Task: estimate the r2SCAN meta-GGA result for trigonal CrF6MgRb (P312, no. 149) (remark: without LO-TO splitting).
Answer: maximum zone-center phonon frequency (no LO-TO splitting) 564 1/cm

Task: estimate the rev-vdW-DF2 result for cubic Al12NbTi3 (Im-3m, no. 229).
Answer: calculated electronic band gap 0.00 eV

Q: What does r2SCAN+rVV10 give for orthorhombic AgAl2CuNi2 (Amm2, no. 38)?
A: The cell volume per atom is 12.6 Å^3/atom.

Task: estimate the DFT (PBEsol) result for Ti5B6 (Cmmm).
Answer: formation enthalpy -0.95 eV atom⁻¹

Task: estimate the DFT (PBEsol) result for orthorhombic B4Ir5Lu2 (Fmmm, no. 69) (remark: without LO-TO splitting).
Answer: maximum zone-center phonon frequency (no LO-TO splitting) 843 1/cm

Q: What does r2SCAN meta-GGA give for Pd5SnPb (P4/mmm) (+0.5% uniaxial strain along [001])?
A: The mean transverse normal strain is -0.200 %.

Task: estimate the r2SCAN meta-GGA result for orthorhombic Ca3Cu2O5 (Immm, no. 71) (under biaxial strain of -0.5% in the (010) plane).
Answer: density of states N(E) averaged over approximately EF ± 0.2 eV 0.219 states/eV per atom, ΔE vs. the undeformed cell 0.588 meV/atom and avg. in-plane stress (+ = tension) -1.209 GPa

Measurements on unstrained ZnSe (wurtzite, P63mc) find a band gap of 2.8 eV (300 K, direct).
Q: What does DFT (PBEsol) give for wurtzite zinc(II) selenide (P6_3mc, no. 186) (-2.25% axial strain in the [1-100] direction)?
A: The calculated electronic band gap is 1.21 eV.

Q: What does BEEF-vdW give for Ga3AsTe3 (R3m) (remark: doubtful: it relaxed to a cell whose proportions differ from the given one's by over 8%)?
A: The cell volume per atom is 33.4 Å^3/atom.

Q: What does OFR2 give for monoclinic S6SnWZr (Cm, no. 8) (remark: doubtful)?
A: The density of states N(E) averaged over approximately EF ± 0.2 eV is 0.360 states/eV per atom.

Measurements on MoF6 (Pnma) at ambient pressure find a volume of 14.16 Å³/atom (diffraction).
Q: What does r2SCAN+D3(BJ) give for trigonal MoF6 (molybdenum hexafluoride) (P-31m, no. 162) (at a pressure of 2 GPa) (remark: doubtful: two programs disagree under rev-vdW-DF2)?
A: The cell volume per atom is 12.4 Å^3/atom.

Task: estimate the SOGGA result for monoclinic AsP2Se2 (C2/m, no. 12).
Answer: density of states N(E) averaged over approximately EF ± 0.2 eV 0.069 states/eV per atom